Simulation summary

formula & symmetry & system & functional & remark & average volume per atom [Å^3/atom] & experimental value \\
\hline
SrCaSnGeSe4 & P2/m & - & r²SCAN+rVV10 & - & 26.8 & - \\
cubic TbPtSb & F$\bar{4}$3m & - & BEEF-vdW & - & 25.0 & - \\
TaW4Cr4 & I4/mmm & +1% biaxial strain in the (001) plane & DFT (r2SCAN) & - & 14.4 & - \\
Ca3RuFe2O9 & P4/mmm & - & DFT (r2SCAN) & doubtful & 11.1 & - \\
ZnTe & P42/mnm & - & PET-OMat-S (machine-learned potential) & - & 31.2 & ZnTe (F-43m): volume = 28.08 Å³/atom (diffraction) \\
orthorhombic Cr$_{2}$B$_{3}$ & Cmcm & - & DFT (PBEsol) & - & 7.6 & volume = 8.10 Å³/atom (diffraction) \\
trigonal ScHf$_{3}$C$_{2}$Se$_{2}$ & P3m1 & - & mBEEF & - & 15.7 & - \\
monoclinic Bi$_{2}$SbS$_{2}$ & C2/m & +4.5% isotropic strain within the (001) plane & hybrid DFT (HSE06) & - & 30.3 & - \\
TiNb2CoCu6 & P4mm & - & DFT (PBEsol) & - & 13.0 & - \\
monoclinic CuV$_{3}$O$_{8}$ & C2/m & -1% isotropic strain within the (010) plane & DFT (r2SCAN) & - & 11.9 & - \\
tetragonal BaIrPb & P4/nmm & 8 GPa & DFT (r2SCAN) & - & 25.7 & - \\
orthorhombic Pb$_{2}$Hg$_{2}$SeTe$_{3}$ & Pmm2 & - & PET-MAD-S 1.6 (machine-learned potential) & - & 30.5 & - \\